Simulation summary

Formula & Space group & Case & Functional & Remark & Result & experimental value \\
\hline
antifluorite Mg2Si(110) & - & 11.2-Å-thick slab & WC & - & E_vac − E_CBM 3.7 eV & - \\
ordered Cd0.5Zn0.5S(11-20) & P3m1, trigonal & 5.9-Å-thick slab & PBEsol & - & E_vac − E_CBM 3.8 eV & - \\
AlMo3C2 MAX phase & - & - & r²SCAN & - & ΔEf -0.1 eV per atom & - \\
Mg2Zn & C2/m & (001) surface, 7.1 Å film & LDA & doubtful: it includes the strain energy of another functional's geometry & γ_surf 1.0 J/m^2 & - \\
Al2GaInSb4 & Cm, monoclinic & - & PBEsol & doubtful: it includes the strain energy of another functional's geometry & ΔEf -0.1 eV per atom & - \\
NiMgO2(11-20) & R-3m, rhombohedral & 9.0-Å-thick slab & MACE-MPA-0 (machine-learned potential) & - & γ_surf 1.9 J/m^2 & - \\
ordered Sn0.75Si0.25O2 & C2, monoclinic & - & MACE-MPA-0 (machine-learned potential) & - & B0 99 GPa & - \\
NbTaLi2O6 & R3, rhombohedral & - & rSCAN & - & computed Eg 3.9 eV & - \\
WSi2 & - & film with its surfaces parallel to the (001) planes, around 12 Å in thickness & PBE+SOC & - & workfunction 4.5 eV & - \\
AlN & Fm-3m & C substituting for N, 6.25% C & PBE & doubtful & M_tot per cell 0.342 μ_B; maximum local spin moment 0.111 μ_B & - \\
rutile MgF2(001) & - & 7.6-Å-thick slab & HSE06+D3(BJ) & - & computed Eg 7.9 eV & bulk MgF2 (P42/mnm): band gap = 12.4 eV (reflectance) \\
Nb4N5 & I4/m & (001) surface, 6.4 Å film & PET-OMat-S (machine-learned potential) & - & γ_surf 1.0 J/m^2 & - \\
Ni3Ga & - & (111) film, about 8 Å thick, with Al for the outermost Ga & PBEsol & - & DOS near EF (about ±0.2 eV) 1.030 states/eV per atom; near-EF spin polarization -38.00 %; maximum local spin moment 0.270 μ_B & - \\
ordered Cd0.25Zn0.75O(010) & Cm, monoclinic & 6.6-Å-thick slab & PBE & - & E_vac − E_CBM 4.6 eV & - \\
WSSe & Cm, monoclinic & - & HSE06@PBE & - & computed direct band gap 1.896 eV & WSSe (alloy, P63/mmc): optical gap = 1.77 eV (1 layer, micro-photoluminescence peak) \\
NbHf5N6(100) & C2/m, monoclinic & 9.5-Å-thick slab & PBE & - & DOS near EF (about ±0.2 eV) 0.500 states/eV per atom & - \\
ordered Mg0.5Zn0.5O & P-4m2, tetragonal & neutral Va_Zn center, simulation box of 32 atoms & revPBE & - & M_tot per cell 2 μ_B; maximum local spin moment 0.351 μ_B & - \\
rutile GeO2 & P42/mnm & (100) surface, 4.4 Å film & HSE06@PBE & - & computed direct band gap 4.409 eV & bulk GeO2 (rutile, P42/mnm): band gap = 4.68 eV \\
TiGeSi(001) & C2/c, monoclinic & 10.8-Å-thick slab & vdW-DF2 & - & workfunction 3.8 eV & - \\
rock-salt NbC & Fm-3m & (001) surface, 4.5 Å film & RPBE & doubtful: it includes the strain energy of another functional's geometry & γ_surf 1.3 J/m^2 & NbC (Fm-3m): mean surface energy = 2.35 J/m² \\
Ti2FeS4 & C2/m, monoclinic & - & SevenNet-0 (machine-learned potential) & - & ΔEf -1.2 eV per atom & - \\
Sb2OS2 & - & freestanding sheet & HSE06+D3(BJ) & - & computed Eg 2.7 eV & - \\
NiB & Cmcm & neutral H interstitial, 24-atom cell, B-rich & PBEsol & - & defect formation enthalpy ΔHf 1.4 eV & - \\
TiScN2 & Pmmn, orthorhombic & - & PBE & - & ΔEf -1.8 eV per atom & - \\